[r2SCAN+rVV10] MgGa2SnAs4 (No. 121): rigidity modulus = 33 GPa, elastic modulus = 84 GPa
[DFT-r2SCAN] NaBa4B3N6 (Im-3m): rigidity modulus = 32 GPa, elastic modulus = 83 GPa
[DFT-r2SCAN] Zr3NbC2N2 (No. 166): elongation of the equilibrium crystal shape = 1, particle flatness (Wulff model) = 1.03, proportion of the equilibrium particle surface occupied by the dominant facet type = 95 %, weighted surface energy of the Wulff shape = 1.632 J m-2, formation energy of a 5 nm nanoparticle = -1.229 eV per atom, sphericity of the Wulff shape = 0.82
[r2SCAN+U] rutile CrO2: total magnetic moment per atom = 0.67 μ_B/atom [measured: saturation moment per atom 0.677 μB (0 K)]
[DFT-r2SCAN] HfMoNi6 (No. 25), (010) facet, non-spin-polarized: surface energy per unit area = 2.35 J m-2
[r2SCAN+rVV10] Bi3Se2Br (No. 65): ΔEf = -0.19 eV per atom
[the study of a defect (r2SCAN, against HSE06's band edges)] ordered In1.5Ga0.5O3 (No. 206), Ni interstitial (Ni_{i}): E_form (mid-gap Fermi level, growth conditions favoring the defect) = 0.95 eV, interstitial formation energy at mid-gap (elemental reference) = 0.95 eV
[DFT-r2SCAN] Ba4Ni48B24S (No. 8), non-spin-polarized: volume = 10.5 Å^3/atom
[the study of adsorption in HSE06+D4 (starting from r2SCAN's structures)] Pd8Ge2Sb (No. 12), (51-1) facet: HSE06+D4 adsorption energy of hydrogen = -0.66 eV, HSE06+D4 adsorption energy of sulfur = -1.64 eV, HSE06+D4 adsorption energy difference (H minus S) = 0.98 eV
[r2SCAN+rVV10] ordered Cd0.25Zn0.75Se (No. 215): theoretical density = 5.43 g/cc, decomposition energy ΔEd (compound minus competing phases) = 13 meV atom⁻¹, energy of cohesion = 2.93 eV per atom
[revTPSS] TaMoN (No. 129): volume = 12.2 Å^3/atom [measured: volume 12.34 Å³/atom (diffraction)]
[the study of adsorption in HSE06 (starting from r2SCAN+rVV10's structures)] KTaCl6 (R-3), (11-20) surface: CO adsorption energy (HSE06) = -0.07 eV
[r2SCANh] Ag16Ga7B8AsS32 (No. 82): volume = 18.9 Å^3/atom
[r2SCAN+rVV10, without spin-orbit coupling, averaged at 300 K, over all directions] Ba3OsN3 (No. 176): average hole effective mass = 2.35 m₀
[derived from HSE06, and from the study of self-trapping (r2SCAN, with the carrier's self-interaction removed), with any spin-orbit correction] Ca2Sn3O8 (No. 12): theoretical conduction band minimum relative to the small hole polaron level, with any spin-orbit correction to Eg = 2.35 eV
[r2SCAN+rVV10] KSrDyWO6 (No. 216): volume = 14.1 Å^3/atom
[DFT-PBEsol] NiAs-type IrSb: theoretical density = 13.51 g/cc, decomposition energy ΔEd (compound minus competing phases) = 110 meV atom⁻¹, density of states at the Fermi energy = 0.49 per eV per atom
[DFT-HSE06] NaLaP2S6 (No. 163): theoretical smallest direct band-gap energy Eg,dir = 3.62 eV
[DFT-r2SCAN] CoNiPt2 (No. 123), (103) facet: surface energy per unit area = 2.01 J m-2
[G₀W₀@r2SCAN] Sc6WO12 (R-3): theoretical minimum direct gap minus fundamental gap from G0W0, excluding exciton binding = 0.09 eV
[r2SCAN, for its lowest face] HfNbSn (No. 139): E_surf = 1.20 J m-2, electron work function = 3.76 eV
[G₀W₀@r2SCAN, before the exciton] Ruddlesden-Popper Ba2SnO4: theoretical G0W0 band gap without excitonic effects = 4.80 eV
[r2SCAN+rVV10] KSbSe2 (No. 2): volume = 30.3 Å^3/atom [measured: volume 30.48 Å³/atom (diffraction)]
[r2SCAN+rVV10] Ge7TaTe16 (I-4): volume = 33.8 Å^3/atom